Simulation summary

[PBE+D3(BJ)-ATM] NiAs-type VP (P63/mmc): volume = 13 Å³/atom; vs observed: volume 13.62 Å³/atom (diffraction)
[MACE-MPA-0 (machine-learned potential)] Ag2MgC2O6 (R-3, #148) (remark: without LO-TO splitting): top optical phonon = 1355 cm-1
[GFN1-xTB (tight binding)] WMoS3Se (R3m, #160), (0001)-plane biaxial strain: +1.5%: calculated band gap = 0.5 eV
[AM05] L21 YAu2In: calculated band gap = 0.0 eV
[PET-MAD-S 1.6 (machine-learned potential)] Au4PbSnP4 (Amm2, #38), 1 GPa: volume = 21 Å³/atom
[r2SCAN+rVV10] SiGe7 (Cm, #8), (010)-plane biaxial strain: +2%: energy relative to the unstrained cell = 9.995 meV/atom, mean in-plane stress, positive in tension = 3.495 GPa
[r²SCAN] TaNbAl6 (C2/m, #12), +2.4% uniaxial deformation along [001], cell otherwise fixed: density of states within about 0.4 eV of the Fermi level = 0.147 states/eV per atom, energy relative to the unstrained cell = 7.773 meV/atom, uniaxial stress, positive in tension = 6.506 GPa
[PBEsol] layered lithium niobite, (11-20)-plane biaxial strain: -0.5%: energy relative to the unstrained cell = 0.699 meV/atom, mean in-plane stress, positive in tension = -1.876 GPa
[PBE+D3(BJ)] LiLaPbP2 (Pmmm, #47): density of states within about 0.2 eV of the Fermi level = 0.297 states/eV per atom
[AM05] Ta5Al2C3 (R-3m, #166): density of states within about 0.2 eV of the Fermi level = 0.198 states/eV per atom
[PBE] PbRuO3 (Pm-3m, #221), 10 GPa: lattice constant a = 3.911 Å, density = 9.886 g/cm³, mean distance to the nearest neighbour = 2.118 Å, shortest distance from Ru to its first shell of neighbours = 1.956 Å, longest distance from Ru to its first shell of neighbours = 1.956 Å, change in volume = -5.358 %
[PBEsol] HfZrTi2O8 (C222), -0.8% uniaxial strain along [001]: energy relative to the unstrained cell = 0.369 meV/atom, uniaxial stress, positive in tension = -1.103 GPa
[LDA] CuNi (P-6m2) (remark: doubtful): density of states within about 0.2 eV of the Fermi level = 0.772 states/eV per atom
[PBE] Mg3Sb2P4 (P-43m, #215) (remark: without LO-TO splitting): top optical phonon = 316 cm-1
[PET-OMat-S (machine-learned potential)] Zr4In2BO (P-3m1, #164): shear modulus (Hill average) = 41.32 GPa, Young's modulus (Hill average) = 107.8 GPa, elastic constant C11 = 130.1 GPa, elastic constant C12 = 56.29 GPa, elastic constant C13 = 76.49 GPa, elastic constant C33 = 162.7 GPa
[PBEsol] BaSrHfZrO6 (P42/mmc): volume = 14 Å³/atom
[PBE0@PBE] rock-salt PbTe (Fm-3m), -1.2% uniaxial strain along [001]: calculated band gap = 1.5 eV; vs observed: unstrained PbTe (rock-salt, Fm-3m): band gap 0.3 eV
[PBEsol] Cu2Si (P63/mmc, #194), 6 GPa: volume = 12 Å³/atom
[PBEsol] nitratine (NaNO3) (R-3c), -0.75% biaxial strain in the (0001) plane (remark: without LO-TO splitting): top optical phonon = 1413 cm-1; vs observed: NaNO3 (R-3c): highest zone-centre phonon 1384 cm⁻¹ (powder, film, micro-Raman)
[revPBE] SrZn2N2 (P-3m1, #164): calculated smallest direct gap = 0.582 eV; vs observed: band gap 1.6 eV (powder)
[PBE] HCdOF (P63mc, #186) (remark: doubtful): lattice constant c = 9.366 Å
[r²SCAN] Sr2Ga3Al5 (P2, #3), 3 GPa: density of states within about 0.2 eV of the Fermi level = 0.209 states/eV per atom
[r2SCAN+rVV10] SnPt2S2Te3Se, sheet: mean electron mass = 0.98 m_e
[PBE] Zr2TiSiO8 (Cmmm), -3% uniaxial strain along [100]: volume = 11 Å³/atom
[revPBE] rhodochrosite (manganese carbonate) (R-3c, #167): net moment = 0.0 μB/atom
[PBEsol] In6Se7 (P21/m): volume = 25 Å³/atom; vs observed: In6Se7 (P21): volume 25.55 Å³/atom (diffraction)
[PBE] hexagonal-diamond germanium (P63/mmc, #194), (10-10)-plane biaxial strain: +3.6%: calculated band gap = 0.0 eV
[vdW-DF-cx] boron nitride (Fmm2, #42), uniaxial [010] strain of +1%: energy relative to the unstrained cell = 0.164 meV/atom, uniaxial stress, positive in tension = 0.605 GPa
[r²SCAN] HfTiMo2C4 (C2/m), -2% uniaxial strain along [010]: calculated band gap = 0.0 eV
[PBE+D3] Hg2ZnS3 (C2, #5) (remark: doubtful: it includes the strain energy of another functional's geometry): energy of formation = -0.4 eV/atom
[PBE] GaAl3B2N6 (P3m1, #156): hole mass (harmonic mean over directions) = 0.715 m_e
[PBE] orthorhombic LaInO3 (Pnma): energy of formation = -2.5 eV/atom